MgAl2H8 (P-3m1): theory against experiment

Lattice constant a: calculated: rev-vdW-DF2 5.228 Å; r²SCAN+D3(BJ) 5.189 Å; PBE+D3(BJ) 5.179 Å | measured: 5.21 Å (8 K, X-ray and neutron powder diffraction); 5.195 Å (trigonal); 5.199 Å (powder X-ray diffraction)
Formation energy: calculated: SevenNet-0+D3(BJ) (machine-learned potential) -0.057 eV/atom; DFT-LDA -0.137 eV/atom; PBE+D3(BJ) -0.013 eV/atom; rev-vdW-DF2 -0.074 eV/atom; vdW-DF-cx -0.032 eV/atom; PBEsol+D3(BJ) 0.007 eV/atom; r²SCAN+D3(BJ) -0.075 eV/atom; r²SCAN+rVV10 -0.077 eV/atom; r2SCAN meta-GGA -0.078 eV/atom | measured: -23.1 kcal/mol, or -0.0911 eV/atom (formation enthalpy); -70.6 kJ/mol, or -0.0665 eV per atom (formation enthalpy, at 298.15 K)
Lattice constant c: calculated: rev-vdW-DF2 5.793 Å | measured: 5.84 Å (8 K, X-ray and neutron powder diffraction)
Density: calculated: PBE+D3(BJ) 1.088 g/cm³; rev-vdW-DF2 1.046 g/cm³; vdW-DF-cx 1.04 g/cm³; r2SCAN meta-GGA 1.04 g/cm³; r²SCAN+rVV10 1.07 g/cm³; r²SCAN+D3(BJ) 1.077 g/cm³ | measured: 1.1 g/cm³